DFT results

(11-20)-oriented Ag2Cu3Cl4Br surface (R3m), thickness t = 3.9 Å by PBE -> conduction band minimum below the vacuum level 3.79 eV
(101)-oriented Na4SSe surface (P4/mmm), thickness t = 7.7 Å by HSE06@PBE -> conduction band minimum below the vacuum level 1.58 eV
(11-20)-oriented delafossite AuAlO2 surface (R-3m), thickness t = 5.8 Å by PBEsol -> conduction band minimum below the vacuum level 4.01 eV
CdCl2-type cobalt chloride, 2D sheet, thickness of 2 layers by rev-vdW-DF2 -> conduction band minimum below the vacuum level 6.28 eV
(100)-oriented potassium tetrafluoroaluminate surface (I-4m2), thickness t = 7.3 Å by PBE+D3(BJ) -> conduction band minimum below the vacuum level 2.43 eV
alpha-GeSe (Pnma), sheet, 4 layers by rev-vdW-DF2 -> conduction band minimum below the vacuum level 3.90 eV; vs measured: GeSe (Pnma): electron affinity = 4.27 eV (ionisation energy less the band gap)
MoW2S3Te3, 2D sheet by PBE (remark: doubtful) -> conduction band minimum below the vacuum level 4.61 eV
(111)-oriented antifluorite magnesium stannide surface (Fm-3m), thickness t = 15.6 Å by RPBE -> conduction band minimum below the vacuum level 3.00 eV
tetragonal WO3 (P4/ncc), (100) surface, 13.2 Å film by PBEsol -> conduction band minimum below the vacuum level 7.55 eV; vs measured: WO3 (P21/c): electron affinity = 6.4 eV
germanium monosulfide, neutral point defect Va_{Ge} in a sheet, 32-site supercell by HSE03 -> conduction band minimum below the vacuum level 4.92 eV
(010)-oriented Na5LiC6 surface (Imm2), thickness t = 12.1 Å by PBEsol -> conduction band minimum below the vacuum level 1.38 eV
(10-10)-oriented AlInO3 surface (P63/mmc), thickness t = 11.4 Å by PBE -> conduction band minimum below the vacuum level 4.37 eV
HgSnCO (R3m), (11-20) surface, 14.5 Å film by WC -> conduction band minimum below the vacuum level 4.76 eV
(001)-oriented potassium fluoride surface (Fm-3m), thickness t = 10.8 Å by PBE0@PBE -> conduction band minimum below the vacuum level 0.40 eV
(110)-oriented rock-salt cesium fluoride surface (Fm-3m), thickness t = 12.8 Å by RPBE -> conduction band minimum below the vacuum level 0.86 eV
SnGeSe2 (Pmc21), 2D sheet, thickness of 2 layers by LDA (remark: doubtful) -> conduction band minimum below the vacuum level 4.19 eV
Ge4SSeTe2 (Pm), sheet, 1 layer by LDA (remark: doubtful) -> conduction band minimum below the vacuum level 4.04 eV
(010)-oriented Ba2Sn surface (Pnma), thickness t = 11.1 Å by PBE+D3(BJ) -> conduction band minimum below the vacuum level 2.23 eV
(010)-oriented SnSi3 surface (Fmm2), 19.3 Å thick hydrogen-passivated film by HSE06@PBE -> conduction band minimum below the vacuum level 3.68 eV
BiSbTe2Se, 2D sheet by LDA (remark: doubtful) -> conduction band minimum below the vacuum level 4.68 eV
(010)-oriented Ga2AlAs3 surface (Imm2), thickness t = 18.1 Å by LDA -> conduction band minimum below the vacuum level 4.31 eV
(010)-oriented InGaAl2P4 surface (Cm), thickness t = 3.9 Å by HSE06@PBE -> conduction band minimum below the vacuum level 3.48 eV
(010)-oriented MgCd2S3 surface (Imm2), thickness t = 18.4 Å by SCAN -> conduction band minimum below the vacuum level 4.23 eV
(0001)-oriented rh-indium oxide surface, thickness t = 9.7 Å by rVV10 -> conduction band minimum below the vacuum level 5.15 eV; vs measured: In2O3 (Ia-3): electron affinity = 4.5 eV